DFT results

Calculations on CuPt-type In0.5Ga0.5P (at 1.5 GPa) with AM05 (remark: without LO-TO splitting) yield a highest zone-center phonon frequency of 362 cm-1. Experimentally, In0.5Ga0.5P (alloy, F-43m) at ambient pressure has a highest zone-centre phonon of 372 cm⁻¹ (infrared transmission).

Calculations on TaZrYLu (Pmm2, #25) (at 4 GPa) with GGA-PBE yield a density of states within about 0.2 eV of the Fermi level of 0.973 states/eV per atom and a mean Fermi velocity of 2.559 10⁵ m/s.

Calculations on MnFe2Co2Ni7 (Amm2) with MEAM (force field) yield a shear modulus (Hill average) of 84.77 GPa and a Young's modulus (Hill average) of 221.4 GPa.

Calculations on Mo3CrN4 (C2/m) (at 15 GPa) with GGA-PBEsol yield a longest distance from Mo to its first shell of neighbours of 2.133 Å and a change in volume of -3.771 %.